Calculated properties

Formula; Symmetry; System; lab value; Functional; Result
tetragonal In₄Al₂Sb₃As₃; P4̄m2; ε_biax = +1.2% in the (001) plane; -; r²SCAN; "threshold energy for strong absorption (10 per micrometer) 1.765 eV; R(589 nm) 37.38 %; optical constant n at 589 nm 3.909; optical constant n at 193 nm 0.919; Im(ñ) at 193 nm 2.290"
rhombohedral CaSbO₃; R3̄; -; -; PBEsol; "threshold energy for strong absorption (10 per micrometer) 2.025 eV; R(589 nm) 30.85 %; optical constant n at 589 nm 3.323; Im(ñ) at 589 nm 0.731; optical constant n at 193 nm 2.084; Im(ñ) at 193 nm 1.080"
orthorhombic In₄AlP₄Sb; Imm2; ε_biax = +3% in the (001) plane; -; PBEsol; "threshold energy for strong absorption (10 per micrometer) 1.722 eV; R(589 nm) 39.08 %; optical constant n at 589 nm 4.090; optical constant n at 193 nm 0.989; Im(ñ) at 193 nm 2.327"
cubic LiNbCoAl; F4̄3m; uniaxial strain ∥ [110]: -1.6%; -; r²SCAN; "threshold energy for strong absorption (10 per micrometer) 1.425 eV; R(589 nm) 67.70 %; optical constant n at 589 nm 6.968; Im(ñ) at 589 nm 4.775; optical constant n at 193 nm 2.004; Im(ñ) at 193 nm 1.906"
orthorhombic ThTlCuSe₃; Cmcm; -; -; Hartree-Fock; "threshold energy for strong absorption (10 per micrometer) 8.172 eV; R(589 nm) 12.66 %; optical constant n at 589 nm 2.105; Im(ñ) at 589 nm 0.000; optical constant n at 193 nm 2.494; Im(ñ) at 193 nm 0.000"
orthorhombic scandium(III) selenide (Sc₂Se₃); Pnma; -; -; mBEEF; "threshold energy for strong absorption (10 per micrometer) 1.916 eV; R(589 nm) 34.19 %; optical constant n at 589 nm 3.728; Im(ñ) at 589 nm 0.550; optical constant n at 193 nm 1.365; Im(ñ) at 193 nm 1.662"
Rb4TaNb3N8; P-4; -; -; PBEsol; "threshold energy for strong absorption (10 per micrometer) 2.453 eV; R(589 nm) 28.07 %; optical constant n at 589 nm 3.254; Im(ñ) at 589 nm 0.029; optical constant n at 193 nm 2.059; Im(ñ) at 193 nm 1.434"
monoclinic Sr₄GeSeBr₂; P2/m; -; -; PBE0; "threshold energy for strong absorption (10 per micrometer) 2.037 eV; R(589 nm) 23.41 %; optical constant n at 589 nm 2.756; Im(ñ) at 589 nm 0.534; optical constant n at 193 nm 1.873; Im(ñ) at 193 nm 1.080"
tetragonal cadmium silicon phosphide (CdSiP₂); P4̄m2; -; CdSiP2 (I-42d): refractive index = 3.16 (at 1067 nm, in the basal plane, quoted index for the OPO signal beam); PBEsol; "threshold energy for strong absorption (10 per micrometer) 2.148 eV; R(589 nm) 34.97 %; optical constant n at 589 nm 3.842; Im(ñ) at 589 nm 0.431; optical constant n at 193 nm 1.179; Im(ñ) at 193 nm 2.621"
cubic K₂LiRhF₆; Fm3̄m; -; -; PBEsol; "threshold energy for strong absorption (10 per micrometer) 5.252 eV; R(589 nm) 7.418 %; optical constant n at 589 nm 1.748; Im(ñ) at 589 nm 0.033; optical constant n at 193 nm 2.616; Im(ñ) at 193 nm 0.467"
orthorhombic cadmium hexafluorozirconate (CdZrF₆); Cmme; at the lattice parameters of PbZrF₆; -; r²SCAN; "threshold energy for strong absorption (10 per micrometer) 5.581 eV; R(589 nm) 5.429 %; optical constant n at 589 nm 1.608; Im(ñ) at 589 nm 0.000; optical constant n at 193 nm 1.760; Im(ñ) at 193 nm 0.269"
orthorhombic zinc silicon phosphide (ZnSiP₂); Pna2₁; -; ZnSiP2 (I-42d): refractive index = 3.06 (at 900 nm, in the basal plane, 300 K); r²SCAN; "threshold energy for strong absorption (10 per micrometer) 2.965 eV; R(589 nm) 30.71 %; optical constant n at 589 nm 3.486; Im(ñ) at 589 nm 0.001; optical constant n at 193 nm 1.755; Im(ñ) at 193 nm 2.745"
Na2AlH5; P4/mmm; +2.4% biaxial strain in the (110) plane; -; HSE06; "threshold energy for strong absorption (10 per micrometer) 5.770 eV; R(589 nm) 6.616 %; optical constant n at 589 nm 1.693; Im(ñ) at 589 nm 0.000; optical constant n at 193 nm 2.276; Im(ñ) at 193 nm 0.598"
cubic Ba₂MgMoO₆; Fm3̄m; -; -; PBEsol; "threshold energy for strong absorption (10 per micrometer) 2.797 eV; R(589 nm) 19.88 %; optical constant n at 589 nm 2.609; Im(ñ) at 589 nm 0.001; optical constant n at 193 nm 2.510; Im(ñ) at 193 nm 0.202"
orthorhombic GaIn₂N₃; Imm2; -; -; PBEsol; "threshold energy for strong absorption (10 per micrometer) 1.923 eV; R(589 nm) 21.93 %; optical constant n at 589 nm 2.646; Im(ñ) at 589 nm 0.513; optical constant n at 193 nm 2.169; Im(ñ) at 193 nm 1.403"
Mg2Pb2S2TeSe; Pm; -; -; PBEsol; "threshold energy for strong absorption (10 per micrometer) 2.013 eV; R(589 nm) 39.22 %; optical constant n at 589 nm 4.153; optical constant n at 193 nm 1.590; Im(ñ) at 193 nm 1.855"
tetragonal SrCuSeF; P4/nmm; ε_biax = +0.75% in the (001) plane; -; MS2; "threshold energy for strong absorption (10 per micrometer) 2.768 eV; R(589 nm) 21.91 %; optical constant n at 589 nm 2.750; Im(ñ) at 589 nm 0.152; optical constant n at 193 nm 2.447; Im(ñ) at 193 nm 1.946"
tetragonal antimonyl chloride (SbOCl); P4/nmm; -; -; HSE06+D3; "threshold energy for strong absorption (10 per micrometer) 4.410 eV; R(589 nm) 17.45 %; optical constant n at 589 nm 2.435; Im(ñ) at 589 nm 0.000; optical constant n at 193 nm 2.812; Im(ñ) at 193 nm 1.513"
hexagonal molybdenum diselenide (MoSe₂); P6̄m2; at 0.5 GPa; MoSe2 (2H, P63/mmc) at ambient pressure: refractive index = 4.8 (at 630 nm, Kramers-Kronig reflectivity); DD-RSH-CAM; "threshold energy for strong absorption (10 per micrometer) 2.143 eV; R(589 nm) 39.00 %; optical constant n at 589 nm 4.291; Im(ñ) at 589 nm 0.380; optical constant n at 193 nm 1.843; Im(ñ) at 193 nm 2.446"
RbNiO6I; P312; at 1.5 GPa; -; HSE06; "threshold energy for strong absorption (10 per micrometer) 3.333 eV; R(589 nm) 12.86 %; optical constant n at 589 nm 2.118; Im(ñ) at 589 nm 0.000; optical constant n at 193 nm 1.595; Im(ñ) at 193 nm 1.061"
orthorhombic PbBi₂S₄; Cmcm; -; -; MS-B86bl; "threshold energy for strong absorption (10 per micrometer) 1.747 eV; R(589 nm) 47.92 %; optical constant n at 589 nm 5.183; optical constant n at 193 nm 0.892; Im(ñ) at 193 nm 1.720"
orthorhombic CSe; Pnma; at 0.5 GPa; -; HLE17; "threshold energy for strong absorption (10 per micrometer) 3.426 eV; R(589 nm) 11.92 %; optical constant n at 589 nm 2.054; Im(ñ) at 589 nm 0.000; optical constant n at 193 nm 0.451; Im(ñ) at 193 nm 0.295"
cubic STO; -; [001], [110] shear strain component = +4.5%; unstrained SrTiO3 (cubic perovskite, Pm-3m): refractive index = 2.38 (at 633 nm, 298 K); HSE06; "threshold energy for strong absorption (10 per micrometer) 4.104 eV; optical constant n at 589 nm 2.228; Im(ñ) at 589 nm 0.000; optical constant n at 193 nm 2.127"
Sr2HfTiO6; P4/mmm; at 2.5 GPa; -; PBEsol; "threshold energy for strong absorption (10 per micrometer) 3.186 eV; R(589 nm) 18.37 %; optical constant n at 589 nm 2.500; Im(ñ) at 589 nm 0.004; optical constant n at 193 nm 2.590; Im(ñ) at 193 nm 0.943"
AgInTe2; P21; -; AgInTe2 (chalcopyrite, I-42d): refractive index = 3.4; evGW0@r2SCAN; "threshold energy for strong absorption (10 per micrometer) 1.759 eV; R(589 nm) 31.79 %; optical constant n at 589 nm 3.309; Im(ñ) at 589 nm 0.915; optical constant n at 193 nm 1.449; Im(ñ) at 193 nm 2.055"
orthorhombic TlNbF₈; Amm2; -; -; evGW0@r2SCAN; "threshold energy for strong absorption (10 per micrometer) 6.618 eV; R(589 nm) 5.322 %; optical constant n at 589 nm 1.600; Im(ñ) at 589 nm 0.000; optical constant n at 193 nm 1.867; Im(ñ) at 193 nm 0.133"
rhombohedral PbSrNBr; R3m; -; -; r2SCAN+rVV10; "threshold energy for strong absorption (10 per micrometer) 2.793 eV; R(589 nm) 23.36 %; optical constant n at 589 nm 2.870; Im(ñ) at 589 nm 0.052; optical constant n at 193 nm 1.510; Im(ñ) at 193 nm 1.898"
perovskite yttrium scandate; -; -3% strain along [001], no Poisson relaxation; -; evGW0@r2SCAN; "threshold energy for strong absorption (10 per micrometer) 7.595 eV; R(589 nm) 10.35 %; optical constant n at 589 nm 1.949; Im(ñ) at 589 nm 0.000; optical constant n at 193 nm 2.290; Im(ñ) at 193 nm 0.000"
tetragonal La₂MoO₆; I4̄2m; at 3 GPa; -; r2SCANh; "threshold energy for strong absorption (10 per micrometer) 5.285 eV; R(589 nm) 12.06 %; optical constant n at 589 nm 2.064; Im(ñ) at 589 nm 0.000; optical constant n at 193 nm 2.155; Im(ñ) at 193 nm 0.499"
orthorhombic MgAsP; C222; -; -; AK13; "threshold energy for strong absorption (10 per micrometer) 2.887 eV; R(589 nm) 25.87 %; optical constant n at 589 nm 3.071; Im(ñ) at 589 nm 0.007; optical constant n at 193 nm 1.973; Im(ñ) at 193 nm 2.194"
trigonal Cd₅MgSSe₅; P3m1; -; -; PBE0; "threshold energy for strong absorption (10 per micrometer) 3.509 eV; R(589 nm) 16.99 %; optical constant n at 589 nm 2.402; Im(ñ) at 589 nm 0.000; optical constant n at 193 nm 2.394; Im(ñ) at 193 nm 1.511"
Ac2HfN2Te2; I4/mmm; -; -; revPBE0; "threshold energy for strong absorption (10 per micrometer) 2.992 eV; R(589 nm) 25.31 %; optical constant n at 589 nm 3.025; Im(ñ) at 589 nm 0.001; optical constant n at 193 nm 2.933; Im(ñ) at 193 nm 2.025"